Calculations on cotunnite (lead chloride) [Pnma] (uniaxially strained by -0.8% along [100]) with r2SCAN meta-GGA yield a mean atomic volume of 26.6 Å³/atom. When unstrained PbCl2 (Pnma) is measured, the volume is 25.91 Å³/atom (diffraction). With r2SCAN meta-GGA, we obtain for CoNi2Cu2 [R3m] (+1.5% biaxial strain in the (0001) plane) a N(E) within ~0.2 eV of E_F of 0.820 states/eV per atom, a spin polarisation near the Fermi level of -60.71 %, a maximum local spin moment of 2.004 Bohr magnetons, an energy relative to the unstrained structure of 6.224 meV per atom and a mean biaxial stress (tension positive) of 5.840 GPa. With DFT (PBEsol), we obtain for trigonal lithium niobate (uniaxially strained by +0.8% along [0001]) a static ε_r of 37.7. In the lab, unstrained LiNbO3 (R3c) shows a static permittivity of 28 (single crystal, along polar axis). Calculations on Mg₂ScAsO₂ [I4/mmm] (pressurized to 4 GPa) with PW91 yield a N(E) within ~0.2 eV of E_F of 0.018 states/eV per atom. Calculations on Li₂BiNbO₆ [Fm3̄m] with DFT (PBEsol) yield a theoretical band gap of 0.97 eV. With PBE+D3(BJ), we obtain for CsRbSn2Br6 [P4/mmm] a directional harmonic mean hole mass ⟨1/m_h*⟩⁻¹ of 0.070 m_0. With DFT (PBE), we obtain for In₃AsSb₂ [Imm2] a ΔE_f of -0.15 eV atom⁻¹. Calculations on rhombohedral Al4C3 [R-3m] with r2SCAN meta-GGA yield a mean atomic volume of 11.4 Å³/atom. When Al4C3 (R-3m) is measured, the volume is 11.42 Å³/atom (diffraction). With DFT (PBEsol), we obtain for LaAlO₃ (lanthanum aluminate) [P3m1] (remark: doubtful: the cell is unstable against strain in DFT) an elastic constant C11 of 149.5 GPa, an elastic constant C12 of 160.5 GPa, an elastic constant C13 of 67.94 GPa, an elastic constant C33 of 89.90 GPa and an elastic constant C44 of 30.12 GPa. With MACE-MPA-0 (machine-learned potential), we obtain for ZrCuPb₂ [P4/nmm] (+3.6% (001) biaxial strain) a mean atomic volume of 22.6 Å³/atom. Calculations on Co4Hf4Si7 [I4/mmm] (-3% biaxial strain in the (001) plane) with PET-MAD-S 1.6 (machine-learned potential) yield an energy relative to the unstrained structure of 33.13 meV per atom and a mean biaxial stress (tension positive) of -13.79 GPa. With AM05, we obtain for CrNiSe2 [P-3m1] a total magnetic moment per atom of 0.58 μB/atom. With DFT (PBE), we obtain for RbO₄Cl [F4̄3m] (+2.4% (001) biaxial strain) a theoretical band gap of 5.12 eV. Calculations on SnZnSe₂ [I4/mcm] with DFT (PBEsol) yield a mean atomic volume of 21.3 Å³/atom. With DFT (PBEsol), we obtain for rutile vanadium dioxide (+0.5% (001) biaxial strain) (remark: doubtful) a theoretical band gap of 0.00 eV. Experimentally, unstrained VO2 (monoclinic M1, P21/c) has a band gap of 0.7 eV (approximate, insulating phase below 68 C). With revPBE+D3(BJ), we obtain for ZnSnPAs [Pmm2] (uniaxially strained by +1% along [010]) a mean atomic volume of 23.4 Å³/atom. Calculations on a 2D slab of ordered AlSe₀.₅S₀.₅ (lattice fixed to that of Ga₂SeS) with DFT (PBEsol) (remark: doubtful) yield an EA of 4.10 eV. With DFT-LDA, we obtain for CoAgSi₂ [Pmn2₁] (pressurized to 6 GPa) a N(E) within ~0.2 eV of E_F of 0.383 states/eV per atom. Calculations on ordered MgSn₀.₅Si₀.₅O₃ [R3] (-1.5% (0001) biaxial strain) with rigid-ion Morse (force field) yield an energy relative to the unstrained structure of 6.313 meV per atom and a mean biaxial stress (tension positive) of -6.668 GPa. Calculations on CaPbTe₂ [P4/mmm] with GLLB-SC yield a directional harmonic mean hole mass ⟨1/m_h*⟩⁻¹ of 0.160 m_0. Calculations on ordered Cs₀.₅K₀.₅CaAs [Pmmm] with PET-MAD-S 1.6 (machine-learned potential) yield an isotropic shear modulus μ (Hill approximation) of 13.24 GPa and a Young's modulus E in the Hill approximation of 33.77 GPa. With DFT-LDA, we obtain for ordered InSe₀.₂₅S₀.₇₅ [Pm] a ΔE_f of -0.60 eV atom⁻¹. With r2SCAN meta-GGA, we obtain for Sc₃GaO₆ [R3] ((112̄0) biaxial strain, ε_∥ = +3%, ε_⊥ = 0) an energy relative to the unstrained structure of 24.39 meV per atom and a mean biaxial stress (tension positive) of 11.26 GPa. With PET-OMat-S (machine-learned potential), we obtain for alpha-molybdenum diboride an energy per atom referenced to the P63/mmc structure of 142.1 meV per atom. Calculations on novgorodovaite (CaCH₂O₃Cl) ((001) biaxial strain, ε_∥ = +2%, ε_⊥ = 0) with DFT-LDA yield a theoretical smallest direct gap of 3.646 eV. With LAK, we obtain for Hf₂CN [Fd3̄m] (remark: doubtful: it includes the strain energy of another functional's geometry) a relative energy vs. R3̄m ordering of 0.541 meV per atom. With DFT (PBE), we obtain for Ga₂InAsSb₂ [Imm2] (remark: doubtful: it includes the strain energy of another functional's geometry) a ΔE_f of -0.19 eV atom⁻¹. Calculations on B₂AsN [P4̄m2] with DFT (PBE) yield a mean atomic volume of 9.7 Å³/atom. With HSE06@PBE, we obtain for ordered CdSn₀.₅Ge₀.₅O₃ [R3] a theoretical band gap of 2.08 eV. Calculations on Sr₂PtPd₃As₄ [Cm] (+2.4% (001) biaxial strain) with DFT (PBE) yield a theoretical band gap of 0.00 eV. With DFT (PBE), we obtain for SnWO5 [Pm] (remark: without LO-TO splitting) a highest-frequency Γ mode without LO–TO splitting of 854 1/cm. With MACE-MPA-0 (machine-learned potential), we obtain for Th2N2BrCl [P21/m] (+3% biaxial strain in the (001) plane) a mean atomic volume of 21.6 Å³/atom.